First-principles data

TiSiC2 (P3m1, No. 156), (11-20) face, 9.7 Å film by DFT-r2SCAN => ionization energy 4.31 eV
chalcopyrite silver aluminum telluride, titanium on the aluminum site (Ti(Al)), 10% Ti by DFT-PBEsol (remark: doubtful) => theoretical largest Eg near the Fermi energy 0.655 eV [observed: undoped AgAlTe2 (I-42d): band gap = 2.27 eV (300 K, room-temperature measurement quoted from Tell et al.)]
RbKGa2H2 (Cm) by DFT-HSE06 => theoretical bandgap 0.00 eV
HfAg5 (P4/mmm) by SevenNet-0 (machine-learned potential) => GH 14.30 GPa, E_VRH 40.74 GPa, second-order elastic constant C11 98.89 GPa, second-order elastic constant C12 80.26 GPa, second-order elastic constant C13 88.87 GPa, second-order elastic constant C33 106.4 GPa
Ti2GeO6 (P42/mnm, No. 136), bismuth on the titanium site (Bi(Ti)), 1 in 8 by HLE17 (remark: doubtful) => M_tot per cell 0.333 μB, maximum site-projected spin moment 0.065 μB
Ga5AlN3Sb3 (Cm, No. 8), (010) face, 16.7 Å film by DFT-r2SCAN => surface energy per unit area 0.28 J m-2
Ag6GaSn (P4/mmm), Cd substituting for Ag (next to 8 Ag and 4 Ga), 1 in 24 by DFT-HSE06 (remark: doubtful) => electronic DOS in a window of about ±0.4 eV centered on the Fermi energy 0.228 states/eV per atom
Cu2ZrTe3 (C2/m, No. 12) by MACE-MPA-0 (machine-learned potential) => E_f -0.53 eV/atom